DFT results

Hf3ZrCN3 [No. 25] by PW91 => density of states within about 0.2 eV of the Fermi energy 0.290 states/eV per atom
SrCaSTe [No. 160], +2% uniaxial strain parallel to [0001] by MACE-MPA-0 (machine-learned potential) => atomic volume 30.5 Å³/atom
ZrSi5Ge6 [No. 8] by GGA-PBEsol => formation energy per atom 0.08 eV/atom
LiTe2O6 [No. 227] by SevenNet-0 (machine-learned potential) => lowest Γ-point phonon frequency excluding acoustic modes (imaginary reported as negative) -232.7 cm⁻¹
MgNiTe2 [No. 115] by GGA-PBEsol => formation energy per atom -0.28 eV/atom
CdHgS2 [No. 156] by PET-MAD-S 1.6 (machine-learned potential) => formation energy per atom -0.53 eV/atom
AlB7N8 [No. 25] by r2SCAN+D4 (remark: doubtful) => electron effective mass 0.82 m0
post-perovskite Ga2O3 by PBE+D3 (remark: doubtful: it includes the strain energy of another functional's geometry) => total energy with respect to the R-3c structure 206.0 meV/atom
Cu2FeH6 [Fm-3m] by GGA-PBE => lowest Γ-point phonon frequency excluding acoustic modes (imaginary reported as negative) -580.0 cm⁻¹
K3Ta2NbO9 [No. 123] by GGA-PBE (remark: doubtful) => hole effective mass (harmonic mean over directions) 1.488 m0
Sc2Ti2O7 [C2/m], -0.75% biaxial strain in the (010) plane by rigid-ion Morse (force field) => atomic volume 13.1 Å³/atom
In3P2As [No. 156] by SevenNet-l3i5 (machine-learned potential) => formation energy per atom -0.23 eV/atom
MgInAlO4 [No. 160] by MACE-MPA-0 (machine-learned potential) => atomic volume 11.5 Å³/atom
In2GaAl2P5 [No. 8], -3% biaxial strain parallel to (001), zero out-of-plane strain by GGA-PBE => electron effective mass 0.34 m0
LaYSc2O6 [No. 187], +1% uniaxial strain parallel to [1-100] by PET-OMAD-S (machine-learned potential) => energy relative to the unstrained structure 0.668 meV/atom, σ_uniaxial (tensile > 0) 1.546 GPa
InGa2AlO6 [Cm] by MACE-MPA-0+D3(BJ) (machine-learned potential) => lowest Γ-point phonon frequency excluding acoustic modes (imaginary reported as negative) 68.13 cm⁻¹
HfTi2VO8 [Pmmm] by MACE-MPA-0 (machine-learned potential) (remark: without LO-TO splitting) => ω_max(Γ) 783 cm⁻¹
TiVHg [No. 107], in the ScVHg lattice by GGA-PBEsol (remark: doubtful: the cells may be in different spin or electronic states, so their differences needn't come from the stated change) => density of states within about 0.2 eV of the Fermi energy 1.401 states/eV per atom, average vF 1.922 10⁵ m/s
Ga4P2AsSb [No. 82], (110) in-plane biaxial strain of +1.6% by PET-MAD-S 1.6+D3(BJ) (machine-learned potential) => atomic volume 23.0 Å³/atom
GeTiO4 [No. 65] by GGA-PBE => formation energy per atom -2.30 eV/atom
Cd3Zn3S5Se [P3m1] by GGA-PBEsol => atomic volume 22.5 Å³/atom
coesite (SiO2) by PET-OMat-S (machine-learned potential) => atomic volume 11.9 Å³/atom [observed: volume = 11.38 Å³/atom (diffraction)]
1T-SnSSe, uniaxially strained by +3.6% along [11-20], zero transverse strain by PBE+D3(BJ) (remark: doubtful) => ε(0) 19.2
Pb5Ga3 [No. 47] by GGA-PBE => density of states within about 0.2 eV of the Fermi energy 0.478 states/eV per atom
Mo4SSe3Te4 [No. 6] by rev-vdW-DF2 => calculated smallest valence-to-conduction band gap at the same k-point 0.938 eV
pyrite-type SnO2 [Pa-3] by rigid-ion Morse (force field) => atomic volume 11.1 Å³/atom [observed: SnO2 (P42/mnm): volume = 11.92 Å³/atom (diffraction)]
TiO2(B) [No. 12], external pressure of 2 GPa by Buckingham (force field) => lowest Γ-point phonon frequency excluding acoustic modes (imaginary reported as negative) 153.3 cm⁻¹
BiP3Se2Te4 [No. 44], external pressure of 2 GPa by r²SCAN => density of states within about 0.2 eV of the Fermi energy 0.515 states/eV per atom
Ni3Ag3Sn2 [P-4m2], -2% biaxial strain in the (110) plane by PET-OMat-S (machine-learned potential) => energy relative to the unstrained structure 1.798 meV/atom, mean in-plane stress σ∥ (positive = tensile) -0.847 GPa
Sc2Ge2Se5 [No. 164] by rVV10 => lowest Γ-point phonon frequency excluding acoustic modes (imaginary reported as negative) -29.00 cm⁻¹
KLaHfTiO6 [F-43m] by PBE0 => calculated energy band gap 4.64 eV
Hg2SeTe [No. 115] by GGA-PBE => lowest Γ-point phonon frequency excluding acoustic modes (imaginary reported as negative) 16.12 cm⁻¹